First-principles data

HISS gives ZnCu4Er in F-43m, No. 216 (on the lattice of ScCu4Zn) a net moment of 0.51 μB/atom. DFT-PBEsol predicts that SnGe9Si2 in P3m1, No. 156 has an elastic constant C44 of 35.84 GPa, a Poisson's ratio (Hill average) of 0.241, a Vickers hardness (empirical estimate) of 6.359 GPa, a longitudinal speed of sound in a polycrystal of 4.990 km/s, a transverse speed of sound in a polycrystal of 2.916 km/s and an elastic Debye temperature of 337.8 K. SCAN predicts that InScN2 in R-3m, No. 166 has a mean electron mass of 0.46 m_e. DFT-PBEsol gives Cu2B2S3Se in C2, No. 5 (+1% biaxial strain in the (001) plane) an energy relative to the unstrained cell of 1.858 meV/atom and a mean in-plane stress, positive in tension of 2.047 GPa. DFT (r2SCAN) predicts that ZnAlBO4 in I-4 (+0.8% biaxial strain in the (001) plane) has a lattice constant a of 4.534 Å, a lattice constant c of 6.920 Å, a density of 3.903 g/cm³, a mean distance to the nearest neighbour of 1.591 Å, a shortest distance from Al to its first shell of neighbours of 1.771 Å and a longest distance from Al to its first shell of neighbours of 1.771 Å. Experimentally, SrSeO4 (P21/c) has a volume of 14.52 Å³/atom (diffraction). mBEEF gives SrSeO4 in I4_1/amd, No. 141 a volume of 15.9 Å³/atom. DFT (r2SCAN) gives CdMg3O4 in C2/m, No. 12 a mean electron mass of 0.32 m_e. PET-OMAD-S (machine-learned potential) gives Ta2BaO6 in C2/m, No. 12 a bulk modulus of 89 GPa. SOGGA11 gives GaW2P in P4mm, No. 99 a volume of 15.3 Å³/atom. RS-DDH gives ZnCdTe2 in Pmm2, No. 25 (-2% biaxial strain in the (001) plane) a calculated band gap of 1.70 eV. Experimentally, CeO2 (Fm-3m) has a volume of 13.20 Å³/atom (diffraction). hybrid DFT (HSE06) gives cubic CeO2 a volume of 13.1 Å³/atom. rVV10 gives CuC2N3 in Cmcm, No. 63 (+2% biaxial strain in the (001) plane) a lowest optical phonon at the zone centre (negative if imaginary) of 15.70 cm⁻¹. DFT (r2SCAN) predicts that MnCdS2 in Pmm2, No. 25 (remark: not the ground state) has a mean electron mass of 0.15 m_e. r2SCAN+rVV10 predicts that Pb4F4I3Br in I4mm, No. 107 has a volume of 25.4 Å³/atom. DFT (r2SCAN) gives NbLuO4 in F-43m, No. 216 an energy of formation of -3.13 eV/atom. hybrid DFT (HSE06) gives Zr2InAl in I-4m2 a calculated band gap of 0.00 eV. hybrid DFT (HSE06) predicts that Ni2PtPdGeSi in P4mm, No. 99 has a volume of 12.9 Å³/atom. SOGGA gives CdNa2STe in P3m1, No. 156 a lowest optical phonon at the zone centre (negative if imaginary) of 80.72 cm⁻¹, a mean electronic relative permittivity of 6.276 and a long-wavelength refractive index (mean over directions) of 2.505. GFN1-xTB (tight binding) gives Nb2S in P4/nmm, No. 129 (+2% uniaxial strain along [110]) (remark: doubtful: it relaxed to a cell whose proportions differ from the given one's by over 8%; without LO-TO splitting) a top optical phonon of 246 cm-1. DFT (r2SCAN) predicts that MgCdS2 in I-42d has a density of 3.480 g/cm³, a mean distance to the nearest neighbour of 2.473 Å, a lattice constant a of 5.763 Å, a lattice constant c of 11.54 Å and a mean distance from the S site to its 4 nearest neighbours of 2.498 Å. DFT (r2SCAN) gives Ba8Ge2AsP in I4/mmm, No. 139 a density of states within about 0.4 eV of the Fermi level of 0.525 states/eV per atom, a highest zone-centre vibration of the computed cell of 172.4 cm⁻¹ and an energy of mixing from Ba4GeP and Ba4GeAs in the P4/mmm structure of 0.394 meV/atom. DFT (r2SCAN) predicts that Hf3B4 in Immm, No. 71 has an energy of formation of -0.91 eV/atom. As measured, unstrained MnCo2Si (L2_1 full Heusler, Fm-3m) has a saturation moment per atom of 1.275 μB. WC gives Heusler MnCo2Si in Fm-3m (+3% biaxial strain in the (110) plane) a net moment of 1.25 μB/atom. DFT (r2SCAN) predicts that In2CdGeO6 in R-3, No. 148 has an elastic constant C13 of 73.77 GPa, an elastic constant C33 of 228.7 GPa, an elastic constant C44 of 53.72 GPa, a Poisson's ratio (Hill average) of 0.303, a longitudinal speed of sound in a polycrystal of 5.932 km/s and a transverse speed of sound in a polycrystal of 3.155 km/s. r2SCAN+D3(BJ) predicts that Ga2Se2S in Cm, No. 8 has a hole mass (harmonic mean over directions) of 0.582 m_e, a highest zone-centre vibration of the computed cell of 355.1 cm⁻¹ and an energy of mixing from Ga2S3 and Ga2Se3 in the Cmc21 structure of 12.14 meV/atom. In experiments on KSO4 (P-1), the formation enthalpy is -458.3 kcal/mol for K2S2O8, or -1.656 eV/atom (298 K). hybrid DFT (HSE06) predicts that KSO4 in P-1 (remark: doubtful: it relaxed to a cell whose proportions differ from the given one's by over 8%) has an energy of formation of -1.51 eV/atom. DFT (r2SCAN) predicts that Ge3Si in P3m1, No. 156 has a lowest optical phonon at the zone centre (negative if imaginary) of 55.33 cm⁻¹, a mean lattice thermal conductivity at 300 K of 40.90 W/(m K), a lattice thermal conductivity across the c axis at 300 K of 46.66 W/(m K), a lattice thermal conductivity along the c axis at 300 K of 29.37 W/(m K) and a mean lattice thermal conductivity at 300 K with a single isotope of each element of 45.75 W/(m K). hybrid DFT (HSE06) gives antifluorite Na2Se in Fm-3m a calculated band gap of 3.05 eV. DFT (r2SCAN) gives Ge5SSe3Te in R3m, No. 160 a density of 5.251 g/cm³, a mean distance to the nearest neighbour of 2.642 Å, a lattice constant a of 3.945 Å, a lattice constant c of 53.46 Å and a mean distance from the Ge site to its 6 nearest neighbours of 2.915 Å. HISS gives CoZnTi4N2 in Amm2, No. 38 a volume of 11.7 Å³/atom. In experiments on Zn0.6Mg0.4O (alloy, wurtzite, P63mc), the optical gap is 4.35 eV (film, 298 K, approximate, excitonic absorption edge, barrier layers, optical transmittance). DFT-PBEsol predicts that Zn3Mg2O5 in I4/mmm, No. 139 has a calculated band gap of 1.55 eV. OFR2 gives Rh2RuLaB in P4/mmm, No. 123 (on the lattice of ScRuRh2B) a density of states within about 0.2 eV of the Fermi level of 0.607 states/eV per atom.